Formula	Space group	Theory	Result	experimental value
Cu2CdSnSeS3	Cm	Boltzmann equation in r2SCAN	relative coherence contribution to the lattice thermal conductivity at 300 K (r2SCAN) 2.04 %; lattice thermal conductivity anisotropy ratio κ_max/κ_min at 300 K (BTE, r2SCAN) 1.23; lattice thermal conductivity along the least conductive direction at 300 K (BTE, r2SCAN) 4.72 W m⁻¹ K⁻¹; mean relative phonon linewidth at 300 K (r2SCAN) 3.1 %; average κL at 300 K (BTE, r2SCAN) 5.17 W m⁻¹ K⁻¹	-
Li₂EuSiSe₄	I-42m	Boltzmann equation in r2SCAN	relative coherence contribution to the lattice thermal conductivity at 300 K (r2SCAN) 4.86 %; mean relative phonon linewidth at 300 K (r2SCAN) 2.3 %	-
YScO₂(O₂)	Cm	Boltzmann equation in r2SCAN	relative coherence contribution to the lattice thermal conductivity at 300 K (r2SCAN) 1.82 %; lattice thermal conductivity anisotropy ratio κ_max/κ_min at 300 K (BTE, r2SCAN) 1.24; lattice thermal conductivity along the least conductive direction at 300 K (BTE, r2SCAN) 11.11 W m⁻¹ K⁻¹; mean relative phonon linewidth at 300 K (r2SCAN) 1.6 %; average κL at 300 K (BTE, r2SCAN) 12.34 W m⁻¹ K⁻¹	-
Sr₂CuGaO₃S	P4/nmm	Boltzmann equation in r2SCAN	relative coherence contribution to the lattice thermal conductivity at 300 K (r2SCAN) 12.89 %; lattice thermal conductivity anisotropy ratio κ_max/κ_min at 300 K (BTE, r2SCAN) 2.46; lattice thermal conductivity along the least conductive direction at 300 K (BTE, r2SCAN) 1.43 W m⁻¹ K⁻¹; mean relative phonon linewidth at 300 K (r2SCAN) 4.7 %; average κL at 300 K (BTE, r2SCAN) 2.82 W m⁻¹ K⁻¹	-
Ag2InAlSe4	I-4	Boltzmann equation in r2SCAN	relative coherence contribution to the lattice thermal conductivity at 300 K (r2SCAN) 16.43 %; lattice thermal conductivity anisotropy ratio κ_max/κ_min at 300 K (BTE, r2SCAN) 1.15; lattice thermal conductivity along the least conductive direction at 300 K (BTE, r2SCAN) 0.59 W m⁻¹ K⁻¹; mean relative phonon linewidth at 300 K (r2SCAN) 5.3 %; average κL at 300 K (BTE, r2SCAN) 0.65 W m⁻¹ K⁻¹	-
tialite (aluminium titanate)	-	Boltzmann equation in r2SCAN	relative coherence contribution to the lattice thermal conductivity at 300 K (r2SCAN) 6.70 %; mean relative phonon linewidth at 300 K (r2SCAN) 2.4 %; average κL at 300 K (BTE, r2SCAN) 12.47 W m⁻¹ K⁻¹	thermal conductivity = 2 W/(m K) (tialite, ceramic, sintered at 1500 C, density only 2.9-3.0 g/cm3)
Ca3SbBO3	P63/mmc	Boltzmann equation in r2SCAN	relative coherence contribution to the lattice thermal conductivity at 300 K (r2SCAN) 9.60 %; lattice thermal conductivity anisotropy ratio κ_max/κ_min at 300 K (BTE, r2SCAN) 1.17; lattice thermal conductivity along the least conductive direction at 300 K (BTE, r2SCAN) 2.59 W m⁻¹ K⁻¹; mean relative phonon linewidth at 300 K (r2SCAN) 4.5 %; average κL at 300 K (BTE, r2SCAN) 2.73 W m⁻¹ K⁻¹	-
aluminium tetraoxycarbide	Cmc2₁	Boltzmann equation in r2SCAN	relative coherence contribution to the lattice thermal conductivity at 300 K (r2SCAN) 0.55 %; lattice thermal conductivity anisotropy ratio κ_max/κ_min at 300 K (BTE, r2SCAN) 1.61; lattice thermal conductivity along the least conductive direction at 300 K (BTE, r2SCAN) 37.10 W m⁻¹ K⁻¹; mean relative phonon linewidth at 300 K (r2SCAN) 0.4 %; average κL at 300 K (BTE, r2SCAN) 47.73 W m⁻¹ K⁻¹	-
alpha-iron tetraphosphide	-	Boltzmann equation in r2SCAN	relative coherence contribution to the lattice thermal conductivity at 300 K (r2SCAN) 1.33 %; lattice thermal conductivity anisotropy ratio κ_max/κ_min at 300 K (BTE, r2SCAN) 1.28; lattice thermal conductivity along the least conductive direction at 300 K (BTE, r2SCAN) 29.56 W m⁻¹ K⁻¹; mean relative phonon linewidth at 300 K (r2SCAN) 0.2 %; average κL at 300 K (BTE, r2SCAN) 34.41 W m⁻¹ K⁻¹	-
CuZn₃InS₅	P1	Boltzmann equation in r2SCAN	relative coherence contribution to the lattice thermal conductivity at 300 K (r2SCAN) 1.75 %; lattice thermal conductivity anisotropy ratio κ_max/κ_min at 300 K (BTE, r2SCAN) 1.16; lattice thermal conductivity along the least conductive direction at 300 K (BTE, r2SCAN) 11.16 W m⁻¹ K⁻¹; mean relative phonon linewidth at 300 K (r2SCAN) 1.9 %; average κL at 300 K (BTE, r2SCAN) 11.93 W m⁻¹ K⁻¹	-
cubic dimagnesium silicide	-	Boltzmann equation in r2SCAN	relative coherence contribution to the lattice thermal conductivity at 300 K (r2SCAN) 1.04 %; lattice thermal conductivity anisotropy ratio κ_max/κ_min at 300 K (BTE, r2SCAN) 1.00; lattice thermal conductivity along the least conductive direction at 300 K (BTE, r2SCAN) 12.44 W m⁻¹ K⁻¹; mean relative phonon linewidth at 300 K (r2SCAN) 1.4 %; average κL at 300 K (BTE, r2SCAN) 12.44 W m⁻¹ K⁻¹	thermal conductivity = 7.92 W/(m K) (300 K, measured total)
Sr2SiO4	Imma	Boltzmann equation in r2SCAN	relative coherence contribution to the lattice thermal conductivity at 300 K (r2SCAN) 21.17 %; lattice thermal conductivity anisotropy ratio κ_max/κ_min at 300 K (BTE, r2SCAN) 1.67; lattice thermal conductivity along the least conductive direction at 300 K (BTE, r2SCAN) 1.75 W m⁻¹ K⁻¹; mean relative phonon linewidth at 300 K (r2SCAN) 3.9 %; average κL at 300 K (BTE, r2SCAN) 2.27 W m⁻¹ K⁻¹	-
chalcopyrite silver aluminium telluride	-	Boltzmann equation in r2SCAN	relative coherence contribution to the lattice thermal conductivity at 300 K (r2SCAN) 4.93 %; lattice thermal conductivity anisotropy ratio κ_max/κ_min at 300 K (BTE, r2SCAN) 1.04; lattice thermal conductivity along the least conductive direction at 300 K (BTE, r2SCAN) 1.58 W m⁻¹ K⁻¹; mean relative phonon linewidth at 300 K (r2SCAN) 2.6 %; average κL at 300 K (BTE, r2SCAN) 1.63 W m⁻¹ K⁻¹	-
Sc₂SeS₂	Immm	Boltzmann equation in r2SCAN	relative coherence contribution to the lattice thermal conductivity at 300 K (r2SCAN) 1.46 %; lattice thermal conductivity anisotropy ratio κ_max/κ_min at 300 K (BTE, r2SCAN) 1.68; lattice thermal conductivity along the least conductive direction at 300 K (BTE, r2SCAN) 7.47 W m⁻¹ K⁻¹; mean relative phonon linewidth at 300 K (r2SCAN) 1.3 %; average κL at 300 K (BTE, r2SCAN) 9.93 W m⁻¹ K⁻¹	-
SrTa₄O₁₀	P1	Boltzmann equation in r2SCAN	relative coherence contribution to the lattice thermal conductivity at 300 K (r2SCAN) 7.21 %; lattice thermal conductivity anisotropy ratio κ_max/κ_min at 300 K (BTE, r2SCAN) 1.49; lattice thermal conductivity along the least conductive direction at 300 K (BTE, r2SCAN) 4.01 W m⁻¹ K⁻¹; mean relative phonon linewidth at 300 K (r2SCAN) 1.8 %; average κL at 300 K (BTE, r2SCAN) 5.04 W m⁻¹ K⁻¹	-
RuAs₄	P2₁/c	Boltzmann equation in r2SCAN	relative coherence contribution to the lattice thermal conductivity at 300 K (r2SCAN) 2.14 %; lattice thermal conductivity anisotropy ratio κ_max/κ_min at 300 K (BTE, r2SCAN) 1.23; lattice thermal conductivity along the least conductive direction at 300 K (BTE, r2SCAN) 11.00 W m⁻¹ K⁻¹; mean relative phonon linewidth at 300 K (r2SCAN) 0.3 %; average κL at 300 K (BTE, r2SCAN) 12.47 W m⁻¹ K⁻¹	-